compound  symmetry  case  experimental value  functional  remark  result
CuGaGeS4  I-4, tetragonal  -  -  DFT-r2SCAN  -  high-frequency dielectric constant ε_∞ (r2SCAN) 6.63
La3TiSb5  P6_3/mcm, hexagonal  -  -  DFT-r2SCAN  -  calculated energy gap 0.00 eV
Rb2CuFeCl6  Fm-3m, cubic  transition: Néel  -  r²SCAN linear response  -  mean-field T_N from linear-response exchange constants 90 K; linear-response Curie–Weiss temperature Θ_CW -260 K; spin-wave bandwidth (linear response) 25 meV; magnon velocity v_m calculated by the linear-response method 18.3 km s⁻¹
CsAu3S2  P-3m1, trigonal  -  -  HSEsol  -  magnetic moment per atom 0.00 Bohr magnetons per atom
KCoIO6  Ama2, orthorhombic  -  -  r²SCAN+U  the magnetic order is undecided  magnetic moment per atom 0.11 Bohr magnetons per atom
VOF  P4_12_12, tetragonal  -  -  r²SCAN+U fit to orders, Monte Carlo  -  Curie temperature from exchange parameters fitted to energies of magnetic configurations 162 K
LiAlSi2O6  C222  -  LiAlSi2O6 (C2/c): volume = 9.74 Å³/atom (diffraction)  DFT-r2SCAN  -  mean atomic volume 13.0 Å³ per atom
CuPtTe2Cl  P3m1, trigonal  -  -  r²SCAN+rVV10  -  ρ 7.55 g/cm3; formation energy ΔE_cp relative to the most competing phases 8 meV/atom; E_coh per atom 3.82 eV per atom
Zn3As2  P-4m2  -  Zn3As2 (Pn-3m): volume = 19.61 Å³/atom (diffraction)  DFT-HSE06  -  mean atomic volume 20.5 Å³ per atom
normal spinel Mg2TiO4  Fd-3m, cubic  -  density = 3520 kg/m³ (cubic)  DFT-r2SCAN  -  ρ 3.62 g/cm3; formation energy ΔE_cp relative to the most competing phases 0 meV/atom; E_coh per atom 5.95 eV per atom
TlCuMnF6  C2/c, monoclinic  -  -  DFT-r2SCAN  -  current spin polarization along the optimal direction 0.0 %; maximum altermagnetic spin splitting 0.00 eV; average altermagnetic (AM) splitting of opposite-spin bands 0.000 eV
MnCo  Pm-3m, cubic  -  -  DFT-PBE  -  ρ 8.14 g/cm3; formation energy ΔE_cp relative to the most competing phases 11 meV/atom; E_coh per atom 4.47 eV per atom; D(E_F) 0.85 per eV per atom